Within PET-MAD-S 1.6 (machine-learned potential), Ga5PAs4 (I-4m2, no. 119) ((001)-plane biaxial strain: +1.6%) is found to have an energy relative to the unstrained cell of 3.770 meV/atom and a mean in-plane stress, positive in tension of 1.670 GPa.

Ni3SnN (Pm-3m, no. 221) ((111)-plane biaxial strain: -3%) was studied in optB88-vdW, where its lowest optical phonon at the zone centre (negative if imaginary) equals -88.57 cm⁻¹.

VMnSi2 (F-43m, no. 216) was studied in r²SCAN (remark: doubtful), where its calculated band gap equals 0.00 eV.

Mg2HfZrN4 (P2/m, no. 10) ((010)-plane biaxial strain: +3.6%) was studied in PET-OMat-S (machine-learned potential), where its energy relative to the unstrained cell equals 36.09 meV/atom and its mean in-plane stress, positive in tension equals 13.33 GPa.

HfPt2 (I4/mmm, no. 139) was studied in PET-OMat-S (machine-learned potential), where its elastic constant C44 equals 68.75 GPa and its Poisson's ratio (Hill average) equals 0.361.

GeTe (P3m1, no. 156) was studied in r²SCAN+rVV10, where its volume equals 30.7 Å³ per atom. Experimentally, GeTe (Fm-3m) has a volume of 27.27 Å³/atom (diffraction).

LaCo2GeP (I4mm, no. 107) was studied in BLYP, where its net moment equals 0.29 μB per atom.

Within optPBE-vdW, Be2Al2Si2P3N3 (P1, no. 1) is found to have a volume of 13.0 Å³ per atom.

FeAs2 (I4/mcm, no. 140) was studied in DFT-LDA, where its density of states within about 0.2 eV of the Fermi level equals 0.609 states/eV per atom.

Within GGA-PBEsol, InGaZnO4 (R3m) (remark: doubtful) is found to have a static permittivity of 11.5.

Ag2InScSe3S (P1, no. 1) was studied in DFT-LDA, where its volume equals 24.6 Å³ per atom.

Within DFT-LDA, AuInSn (Pmn2_1, no. 31) is found to have a density of states within about 0.4 eV of the Fermi level of 0.394 states/eV per atom.

MgTe (R-3m) (-1% uniaxial strain along [11-20]) was studied in r²SCAN+D3(BJ) (remark: without LO-TO splitting), where its top optical phonon equals 264 cm⁻¹.

InSc3O6 (R-3, no. 148) was studied in PET-MAD-S 1.6 (machine-learned potential), where its shear modulus (Hill average) equals 73.13 GPa, its Young's modulus (Hill average) equals 188.1 GPa, its elastic constant C11 equals 297.1 GPa, its elastic constant C12 equals 133.2 GPa, its elastic constant C13 equals 77.11 GPa and its elastic constant C33 equals 198.1 GPa.

Within GGA-PBEsol, Y2O2Te (I4/mmm, no. 139) (at 5 GPa) is found to have a lattice constant a of 3.836 Å, a lattice constant c of 12.00 Å, a density of 6.346 g/cm³, a mean distance to the nearest neighbour of 2.426 Å, a shortest distance from O to its first shell of neighbours of 2.202 Å and a longest distance from O to its first shell of neighbours of 2.202 Å.

Within GGA-PBEsol, β-Ga2O3 ((010)-plane biaxial strain: +1.5%) is found to have a volume of 10.8 Å³ per atom. Experimentally, unstrained Ga2O3 (C2/m) has a volume of 10.44 Å³/atom (273 K, diffraction).

Sb2InGaS6 (R3, no. 146) was studied in GGA-PBEsol, where its volume equals 22.9 Å³ per atom.

Within DFT-LDA, Ta2ZnC (R-3m) is found to have a calculated band gap of 0.00 eV.

BaMgAu (P4/nmm, no. 129) was studied in GGA-PBEsol (remark: doubtful), where its resistivity from phonons at 300 K (along c) equals 67.15 μΩ cm.

Within r²SCAN, Ti5VAl2C4 (P-3m1, no. 164) is found to have a density of 4.387 g/cm³, a mean distance to the nearest neighbour of 2.216 Å, a lattice constant a of 3.052 Å, a lattice constant c of 18.41 Å and a mean distance from the V site to its 6 nearest neighbours of 2.127 Å.

Within r²SCAN, K3PS4 (I-43m, no. 217) is found to have a mean electron mass of 0.73 electron masses.

Within HSE06+D3(BJ), Mo2W2Se3S5 (Cm, no. 8) is found to have an energy of mixing from MoWSe4 and MoWS4 in the P-6m2 structure of -2.257 meV/atom.

Within HSE06+D3(BJ), 2H-GaS is found to have a calculated band gap of 2.42 eV. When it is measured, the band gap is 2.5 eV.

Within SevenNet-0 (machine-learned potential), MgAg2SiSe4 (I-42m) is found to have a volume of 23.9 Å³ per atom.

HfSi5C6 (R3, no. 146) ((0001) biaxial strain, ε∥ = +3%, ε⊥ = 0) was studied in GFN1-xTB (tight binding), where its calculated band gap equals 1.53 eV.

Within GGA-PBEsol, TaNbAu (P4/nmm) (on the lattice of TaNbPd) is found to have a resistivity at 300 K of 18.3 μΩ cm.

Within r²SCAN+D3(BJ)-ATM, K3LuBr6 (C2/m, no. 12) is found to have a mean electron mass of 0.40 electron masses.

MgHg2Sn2Se5 (R3m) was studied in GGA-PBEsol, where its energy of formation equals -0.46 eV per atom.

Heusler ZrNi2In was studied in TM, where its density of states within about 0.2 eV of the Fermi level equals 0.805 states/eV per atom and its mean Fermi velocity equals 3.324 10⁵ m/s.

Within r²SCAN, CdZn4Te5 (P3m1, no. 156) is found to have a lattice constant a of 4.368 Å, a lattice constant c of 36.15 Å, a density of 5.626 g/cm³, a mean distance to the nearest neighbour of 2.666 Å, a shortest distance from Cd to its first shell of neighbours of 2.778 Å and a longest distance from Cd to its first shell of neighbours of 2.819 Å.

Ga3BP4 (P-4m2, no. 115) ((001) biaxial strain, ε∥ = +2.25%, ε⊥ = 0) was studied in DFT-LDA, where its lowest optical phonon at the zone centre (negative if imaginary) equals 89.21 cm⁻¹.

HfTaCS (P-6m2, no. 187) was studied in vdW-DF2, where its volume equals 15.3 Å³ per atom.